First-principles data

We ran LDA on HfPd2CoSi4 (space group Pm) and found that its theoretical bandgap is 0.00 eV.

When In4IrSc5 (space group P4/mmm) (+1% isotropic strain within the (001) plane) is calculated with vdW-DF-C09, the electronic DOS in a window of about ±0.2 eV centered on the Fermi energy is 0.772 states/eV per atom.

In experiments on In2O4Sr (Pnma), the optical gap is 3.8 eV (from a Tauc plot, at an unstated temperature, by diffuse reflectance, on a powder). When In2O4Sr (space group R-3m) (at the lattice parameters of SrBi2O4) is calculated with HSE06+D3, the theoretical bandgap is 1.78 eV.

We ran revTPSS on VRhAu (space group I4mm) and found that its electronic DOS in a window of about ±0.2 eV centered on the Fermi energy is 0.911 states/eV per atom and its average electron speed at the Fermi level is 2.287 10⁵ m/s.

We ran MACE-MPA-0 (machine-learned potential) on NiP3Rh4Sr2 (space group P-4m2) and found that its elastic stiffness coefficient c44 is 44.31 GPa, its Poisson's ratio (Hill) is 0.360, its aggregate compressional wave velocity V_P is 5.046 km/s, its v_t (polycrystal) is 2.361 km/s and its Debye temperature from elastic wave velocities is 307.4 K.

When Ge2V (space group I4/mmm) is calculated with r²SCAN+D3(BJ), the electronic DOS in a window of about ±0.2 eV centered on the Fermi energy is 0.398 states/eV per atom and the average electron speed at the Fermi level is 5.242 10⁵ m/s.

We ran HISS on C6H6S6 (space group P2_1/c) (under 1.5 GPa pressure) (remark: doubtful) and found that its reciprocal of the direction-averaged inverse hole effective mass is 4.396 m₀.

We ran GFN1-xTB (tight binding) on Pd7Cd (space group Fm-3m) and found that its aggregate compressional wave velocity V_P is 3.668 km/s, its v_t (polycrystal) is 1.341 km/s and its Debye temperature from elastic wave velocities is 180.1 K.

When CdTe3Zn2 (space group P3m1) is calculated with GGA-PBEsol, the elastic stiffness coefficient c33 is 85.76 GPa, the elastic stiffness coefficient c44 is 16.56 GPa, the Poisson's ratio (Hill) is 0.316, the aggregate compressional wave velocity V_P is 3.534 km/s, the v_t (polycrystal) is 1.832 km/s and the Debye temperature from elastic wave velocities is 196.5 K.

When MoNb4Re (space group Cmmm) (under 4.5 GPa pressure) is calculated with r²SCAN, the d_max from Mo to its first coordination shell is 2.754 angstrom and the dilatation ΔV/V is -1.939 %.

When BaLi2O4Sn (space group I-42m) is calculated with GGA-PBEsol, the density is 5.027 g/cc, the mean distance to the closest neighbouring atom is 2.082 angstrom, the length of lattice vector a is 5.523 angstrom, the c-axis length is 7.231 angstrom and the mean distance d_avg of the 4 nearest atoms from the Sn site is 1.977 angstrom.

We ran HSE on Cs2GeSnSrTe4 (space group Cm) (at the lattice parameters of Cs2SrSnGeSe4) and found that its theoretical bandgap is 1.26 eV.

We ran r²SCAN on Ag2BaSe2SnTe2 (space group Fmm2) and found that its formation enthalpy is -0.74 eV per atom.

When HfZnZr4 (space group P4/mmm) (-0.75% isotropic strain within the (100) plane) is calculated with r²SCAN, the cell volume per atom is 21.5 A^3/atom.

When NNbO2Sr (space group Ima2) (under 10 GPa pressure) is calculated with MACE-MPA-0+D3(BJ) (machine-learned potential), the cell volume per atom is 12.7 A^3/atom.

We ran r²SCAN on Ni3Pt2Sn4 (space group P3m1) and found that its length of lattice vector a is 4.165 angstrom, its c-axis length is 10.45 angstrom, its density is 11.02 g/cc and its mean distance to the closest neighbouring atom is 2.573 angstrom.

We ran HSEsol on Ge2PtSr (space group R-3m) and found that its theoretical bandgap is 0.00 eV.

When AlBiGaN (space group Pmn2_1) (+3.6% isotropic strain within the (010) plane) is calculated with HSE06+D3(BJ), the electronic DOS in a window of about ±0.2 eV centered on the Fermi energy is 0.252 states/eV per atom.

We ran GGA-PBEsol on PtSnU (space group P-62m) and found that its magnetic moment per atom is 0.88 μB per atom.

We ran SCAN on Sn2SiGe2 (space group R3m) (remark: doubtful: it includes the strain energy of another functional's geometry) and found that its formation enthalpy is 0.13 eV per atom.

When NiPt2Rh3 (space group C2/m) is calculated with GGA-PBEsol (remark: without LO-TO splitting), the highest Γ-point phonon frequency is 252 cm^-1.

In the lab, Y (P63/mmc) shows a volume of 33.01 Å³/atom (diffraction). We ran LDA on hcp Y (space group P6_3/mmc) and found that its cell volume per atom is 29.9 A^3/atom.

When AsAuP (space group P2_13) is calculated with r²SCAN, the compression modulus is 110 GPa.

When MnIr3Al2 (space group P-3m1) (spins parallel) is calculated with GGA-PBEsol, the length of lattice vector a is 4.233 angstrom, the c-axis length is 5.189 angstrom, the density is 14.14 g/cc and the mean distance to the closest neighbouring atom is 2.582 angstrom.